| Compound | Space group | Case | Theory | Remark | Result | experiment |
|---|---|---|---|---|---|---|
| trigonal CoP2O6 | No. 162 | cell parameters taken from CoAs2O6 | PBEsol | - | elastic constant C44 39.40 GPa; largest spin moment on one atom 2.646 μB; Poisson's ratio (Hill average) 0.225; longitudinal speed of sound in a polycrystal 6.728 km/s; transverse speed of sound in a polycrystal 4.008 km/s; elastic Debye temperature 616.0 K | - |
| monoclinic CsSbF4 | No. 5 | - | mTASK | - | electron effective mass 1.49 m_e | - |
| hexagonal intermetallic Mg2RuAl | No. 194 | - | PET-OMAD-S (machine-learned potential) | - | volume 17 Å³/atom | - |
| monoclinic NaHSe | No. 11 | - | AFQMC | - | cohesive energy 2.733 eV/atom | - |
| cubic intermetallic Ti5Rh3 | No. 229 | - | LDA+SOC | - | density of states within about 0.2 eV of the Fermi level 1.152 states/eV per atom | - |
| tetragonal BaCu2GeS4 | No. 121 | - | HSE06 | - | calculated band gap 2.1 eV | BaCu2GeS4 (P3121): band gap = 2.49 eV (UV-vis diffuse reflectance) |
| orthorhombic sodium zinc bromide Na2ZnBr4 | No. 65 | - | PET-OMat-S (machine-learned potential) | - | volume 29 Å³/atom | Na2ZnBr4 (Pnma): volume = 29.81 Å³/atom (diffraction) |
| A15 V3Sn | No. 223 | -0.5% isotropic strain within the (111) plane | r2SCAN | - | energy relative to the unstrained cell 0.332 meV/atom; mean in-plane stress, positive in tension -0.472 GPa | - |
| rhombohedral scandium titanium nitride Sc3Ti2N4 | No. 166 | - | N12 | - | formation energy -1.5 eV/atom | - |
| MnAg5Al | P4/mmm | - | HSE06 | - | magnetic moment 0.0 μB/atom | - |
| Ca5Pt4 | C2/m | +1.5% biaxial strain in the (001) plane | SevenNet-0 (machine-learned potential) | - | energy relative to the unstrained cell 1.928 meV/atom; mean in-plane stress, positive in tension 0.865 GPa | - |
| Li2ScInS4 | P2221 | - | r2SCAN | - | volume 23 Å³/atom | - |
| rhombohedral lanthanum nickel cadmium oxide La2NiCdO6 | No. 148 | R-3-type order, 50% pairs of dissimilar atoms | PET-MAD-S 1.6+D3(BJ) (machine-learned potential) | - | volume 13 Å³/atom | - |
| trigonal ZrMo3Se2Te6 | No. 156 | - | rev-vdW-DF2 | - | density of states within about 0.4 eV of the Fermi level 0.321 states/eV per atom | - |
| RuFeP4 | P2/m | +2% biaxial strain in the (001) plane, other dimensions held | r²SCAN+rVV10 | - | calculated smallest direct gap 0.698 eV | - |
| C10H14N4O3 | P-1 | - | r²SCAN+D3(BJ) | doubtful: the cell isn't fully relaxed | calculated band gap 2.8 eV | - |
| tetragonal intermetallic TiZnMg2 | No. 123 | - | SevenNet-l3i5 (machine-learned potential) | - | shear modulus (Hill average) 27.20 GPa; Young's modulus (Hill average) 71.37 GPa; elastic constant C11 80.61 GPa; elastic constant C12 59.38 GPa; elastic constant C13 50.04 GPa; elastic constant C33 89.14 GPa | - |
| tetragonal intermetallic Mg4ZrAg5 | No. 123 | -0.5% isotropic strain within the (110) plane | LDA | - | density of states within about 0.2 eV of the Fermi level 0.482 states/eV per atom | - |
| tetragonal intermetallic LaCu4Sn2 | No. 140 | - | HISS | - | calculated band gap 0.0 eV | - |
| rhombohedral gallium aluminum antimonide GaAlSb2 | No. 160 | - | PET-MAD-S 1.6 (machine-learned potential) | - | volume 29 Å³/atom | - |
| Ir3CuAl4 | I4/mmm | I4/mmm order with 50% unlike pairs | SevenNet-l3i5 (machine-learned potential) | - | transverse speed of sound in a polycrystal 1.639 km/s; elastic Debye temperature 231.6 K | - |
| Ca2SF2 | P-3m1 | - | r2SCAN | - | shear modulus (Hill average) 42.93 GPa; Young's modulus (Hill average) 107.7 GPa; elastic constant C11 118.0 GPa; elastic constant C12 41.60 GPa; elastic constant C13 50.99 GPa | - |
| monoclinic Ag2HgSiS3Te | No. 8 | - | HSE06 | - | lattice constant a 8.250 Å; lattice constant b 8.031 Å; lattice constant c 7.149 Å; density 5.638 g/cm³; mean distance to the nearest neighbour 2.344 Å; β of the conventional cell 123.8 ° | - |
| tetragonal beryllium cadmium sulfide BeCd4S5 | No. 82 | - | HSE06 | - | volume 23 Å³/atom | - |
| MnCr2SiSe6 | R3 | -2% biaxial strain in the (0001) plane | HSE06 | - | magnetic moment 1.1 μB/atom | - |
| KAgC2 | P42/mmc | - | HSE06 | - | calculated smallest direct gap 3.846 eV; median energy of the optical transitions 7.551 eV | - |
| trigonal rhodium zinc arsenide Rh3Zn2As | No. 164 | - | PBEsol+SOC | - | density of states within about 0.2 eV of the Fermi level 0.398 states/eV per atom | - |
| PtPd5As | P4/mmm | -1.5% biaxial strain in the (001) plane | r2SCAN | - | density of states within about 0.2 eV of the Fermi level 0.591 states/eV per atom; energy relative to the unstrained cell 5.120 meV/atom; mean in-plane stress, positive in tension -3.400 GPa | - |
| tetragonal Ti2Fe2RhPdAl2 | No. 115 | - | HSE06 | doubtful: it includes the strain energy of another functional's geometry | formation energy -0.6 eV/atom | - |
| tetragonal Mg2SnSiN4 | No. 82 | -3% isotropic strain within the (001) plane | PBEsol | - | calculated band gap 2.2 eV | - |
| Bi2Te3 | P-3m1 | +2% biaxial strain in the (0001) plane, other dimensions held | mBEEF | - | electron effective mass 0.13 m_e | unstrained Bi2Te3 (tetradymite, R-3m): electron mass = 0.58 m_e (density-of-states) |
| double perovskite Ca3WO6 | - | under 3 GPa | GLLB-SC | - | calculated smallest direct gap 5.810 eV | - |